Calculated properties

crystal & symmetry & theory & V/N [A^3/atom] & lab value \\
\hline
CaNiN & P42/mmc & r2SCAN & 14.6 & volume 14.98 Å³/atom (diffraction) \\